Simulation summary

formula	symmetry	theory	remark	heat of formation [eV atom⁻¹]	measured
MoGe2C3	P3m1	PET-OMat-S (machine-learned potential)	-	0.52	-
AgAuIn	#166	DFT-r2SCAN	-	-0.11	-
AlNbO4	#109	DFT-PBEsol	-	-2.84	-
CuSnY2	#123	WC	doubtful: it includes the strain energy of another functional's geometry	-0.47	-
NiPt2W	#139	DFT-HSE06	doubtful: it includes the strain energy of another functional's geometry	-0.26	-
Mg2HfTiO6	R3	SevenNet-l3i5 (machine-learned potential)	-	-3.05	-
zinc-blende GaAs	F-43m	DFT-r2SCAN	-	-0.46	formation enthalpy = -0.4545 eV/atom (298 K, tin solution calorimetry)
HfLiPtTl	#216	DFT-r2SCAN	-	-0.60	-
MnS2Zn	#115	r2SCAN+rVV10	-	-0.90	-
TiSnS2Se2	Imm2	PET-OMAD-S (machine-learned potential)	-	-0.77	-
WCuAl4	P4/mmm	DFT-HSE06	doubtful: it includes the strain energy of another functional's geometry	0.20	-
CdHg3Te4	#160	optB88-vdW	-	-0.16	-
PdNi2ZnCd2	I4mm	DFT-HSE06	-	-0.21	-
Hg4SSeTe2	#121	vdW-DF3-opt1	-	-0.10	-
CSnYZr	#164	DFT-HSE06	-	-0.77	-
SeZn	#136	DFT-r2SCAN	-	-0.79	SeZn (F-43m): formation enthalpy = -163 kJ/mol